Compound & Space group & System & Theory & Bulk modulus [GPa] & measured \\
\hline
In4P3Bi & P-43m & - & PET-OMAD-S (machine-learned potential) & 54 & - \\
NiMo$_{3}$ & Pm$\bar{3}$m, no. 221 & - & EAM (force field) & 106 & - \\
hcp Zn & P63/mmc & - & GGA-PBEsol & 85 & bulk modulus = 61.459 GPa (isothermal) \\
CuIrW$_{2}$ & Pmm2, no. 25 & - & PET-OMat-S (machine-learned potential) & 269 & - \\
cubic BAs & F$\bar{4}$3m, no. 216 & at 8 GPa & GGA-PBEsol & 172 & BAs (cubic, F-43m) at ambient pressure: bulk modulus = 148 GPa \\
W$_{3}$VN$_{4}$ & P$\bar{6}$m2, no. 187 & - & GGA-PBEsol & 390 & - \\
fluorite-type SrCl$_{2}$ & - & - & GGA-PBEsol & 38 & bulk modulus = 36.81 GPa (fluorite, 298 K, adiabatic, from single-crystal constants, Brillouin scattering elastic constants) \\
hcp Mg & P6$_{3}$/mmc, no. 194 & - & PET-OMat-S (machine-learned potential) & 31 & bulk modulus = 34 GPa (polycrystal, 293 K) \\
MoTi$_{2}$CN$_{2}$ & P3m1, no. 156 & - & GGA-PBEsol & 308 & - \\
B1 SrTe & - & +1.2% biaxial strain parallel to (110) & GGA-PBEsol & 33 & SrTe (Fm-3m): bulk modulus = 40 GPa (powder, high-pressure X-ray diffraction) \\
ordered Mg$_{2}$Sn$_{0.25}$Si$_{0.75}$ & Pm$\bar{3}$m, no. 221 & - & GGA-PBE & 51 & - \\
Mo & Im-3m & at 5 GPa & GGA-PBE & 282 & Mo (Im-3m) at ambient pressure: bulk modulus = 262.6 GPa (298 K, ultrasonic pulse superposition) \\
cubic K3Bi & Fm-3m & - & GGA-PBEsol & 13 & - \\
AgScS$_{2}$ & P3m1, no. 156 & - & GGA-PBEsol & 80 & - \\
Ti4C3N & Pm-3m & - & GGA-PBEsol & 279 & - \\
TiRu & Pm$\bar{3}$m, no. 221 & using the RuAl cell parameters & PET-MAD-S 1.6 (machine-learned potential) & 257 & - \\
chalcopyrite AlLiTe$_{2}$ & - & - & PET-OMAD-S (machine-learned potential) & 29 & - \\
VTiC & R3m & - & PET-MAD-S 1.6 (machine-learned potential) & 165 & - \\
InAlP2 & P3m1 & +1.6% biaxial strain in the (0001) plane & GGA-PBEsol & 68 & - \\
cubic CdF$_{2}$ & - & - & GGA-PBEsol & 110 & bulk modulus = 106 GPa \\
BiLa$_{4}$Sb$_{3}$ & Pm$\bar{3}$m, no. 221 & - & GGA-PBEsol & 56 & - \\
Ga$_{3}$Li & Pm$\bar{3}$m, no. 221 & - & GGA-PBEsol & 54 & - \\
LiNO3 & R-3c & - & PET-OMAD-S (machine-learned potential) & 43 & bulk modulus = 40 GPa \\
Ca$_{4}$SeO$_{3}$ & Pm$\bar{3}$m, no. 221 & - & GGA-PBEsol & 82 & - \\
AlSb & F$\bar{4}$3m, no. 216 & at 1 GPa & GGA-PBEsol & 58 & AlSb (zincblende, F-43m) at ambient pressure: bulk modulus = 58 GPa \\
breithauptite (NiSb) & - & - & PET-OMAD-S (machine-learned potential) & 114 & - \\
Heusler GaCu$_{2}$Sc & Fm$\bar{3}$m, no. 225 & - & PET-OMAD-S (machine-learned potential) & 109 & - \\
AlGaBP$_{3}$ & P3m1, no. 156 & - & GGA-PBEsol & 99 & - \\
CaF2-type Ga$_{2}$Pt & - & using the AuGa$_{2}$ cell parameters & GGA-PBEsol & 79 & - \\
AlBAs$_{2}$ & R3m, no. 160 & +0.8% biaxial strain parallel to (0001) & GGA-PBEsol & 86 & - \\
Hf2TiSi3 & P-3m1 & - & r²SCAN & 119 & - \\
PtCdF$_{6}$ & R$\bar{3}$, no. 148 & - & PET-OMAD-S (machine-learned potential) & 28 & - \\